Simulation summary

rVV10 predicts that PbZnSe2 (R3m) has an average volume per atom of 28 Å^3/atom.
MACE-MPA-0 (machine-learned potential) gives calcium gallium oxide (Ca3GaO) (Pm-3m) (-0.8% (001) biaxial strain) an average volume per atom of 22 Å^3/atom.
BEEF-vdW predicts that Hf2GeN4 (I-42d) (uniaxial [001] strain of +1.2%) has an average volume per atom of 13 Å^3/atom.
DFT-PBEsol gives SrNiAu2 intermetallic (R3m) an average volume per atom of 22 Å^3/atom.
EAM (force field) predicts that face-centered cubic Al has an average volume per atom of 17 Å^3/atom. When Al (Fm-3m) is measured, the volume is 16.41 Å³/atom (diffraction).
DFT-PBEsol predicts that ordered Sn0.25Ge0.5Si0.25Te2 (P-4) has an average volume per atom of 33 Å^3/atom.
DFT-HSE06 gives WSi2C3 (Imm2) (-0.75% uniaxial strain along [001]) an average volume per atom of 11 Å^3/atom.
MACE-MPA-0 (machine-learned potential) predicts that lutetium copper oxide (LuCuO2) (R-3m) (-1% (10-10) biaxial strain) has an average volume per atom of 15 Å^3/atom.
PET-OMat-S (machine-learned potential) predicts that Ta3Mo2 (I4/mmm) has an average volume per atom of 17 Å^3/atom.
BEEF-vdW gives Ti2Ta2SeS (Imma) an average volume per atom of 19 Å^3/atom.
DFT-r2SCAN predicts that MgLaY intermetallic (Cmcm) has an average volume per atom of 31 Å^3/atom.
DFT-PBEsol predicts that 4H-SiC has an average volume per atom of 10 Å^3/atom. Experiment gives SiC (R3m) a volume of 10.33 Å³/atom (diffraction).